Compound	Symmetry	System	Functional	Remark	Result	observed
Sr(NO3)2	Pa-3	-	r²SCAN0	-	bulk modulus K 37 GPa	bulk modulus 33.7 GPa (at 293 K)
SnP2S6	R3	-	DFT (r2SCAN)	-	unit cell dimension a 6.068 angstrom; length of lattice vector c 20.300 angstrom	a = 5.999, c = 19.424 Å (layered rhombohedral R3, hexagonal setting)
Rb(H2SeO3)(HSeO3)	P212121	-	rev-vdW-DF2	-	formation energy -1.10 eV per atom	-
InSb2Se4Br	C2/m	on the r2SCAN+rVV10 structure	evGW0	-	calculated bandgap 1.77 eV	band gap 1.35 eV (UV-vis diffuse reflectance)
tetragonal CsO2	I4/mmm	-	PBE0	-	local spin moment on O 0.31 Bohr magnetons	-
KVO3	Pbcm	-	RPBE	-	calculated minimum direct energy gap 3.02 eV	band gap 3.1 eV (powder, 295 K, diffuse reflectance)
CaAlSiN3	Cc	-	PBE+D3	-	formation energy -1.42 eV per atom	-
InN	-	-	AM05	-	longitudinal elastic wave velocity 5.47 km/s; speed of sound (shear) 2.83 km/s; Debye temp. 378 K	Debye temperature 660 K (wurtzite, calorimetric, calorimetry)
tetragonal TlInSe2	-	-	vdW-DF2	-	elastic tensor component C33 60.7 GPa; elastic tensor component C44 7.1 GPa; elastic tensor component C66 8.3 GPa	C33 83.54 GPa (single crystal, ultrasonic pulse-echo overlap), C44 11.88 GPa (single crystal, ultrasonic pulse-echo overlap), C66 11.24 GPa (single crystal, ultrasonic pulse-echo overlap)
RbPb2Cl5	P21/c	-	revTPSS	-	atomic volume 28.7 Å³ per atom	-
γ-CuI	-	-	r²SCAN0	-	ε(0) 6.2	static permittivity 6.5
RuIn3	P42/mnm	-	hybrid DFT (HSE06)	-	atomic volume 22.3 Å³ per atom	-
spinel CdIn2O4	Fd-3m	-	vdW-DF3-opt2	-	unit cell dimension a 9.236 angstrom	a = 9.166 Å (diffraction)
tetragonal GdC2	-	-	r²SCAN+D3	-	atomic volume 14.3 Å³ per atom	-
Ba2GdInTe5	Cmc21	-	B3LYP	in its own antiferromagnetic order	magnetic moment 0.00 μ_B/atom	-
sperrylite (PtAs2)	-	-	B3LYP	-	atomic volume 18.8 Å³ per atom	volume 17.70 Å³/atom (diffraction)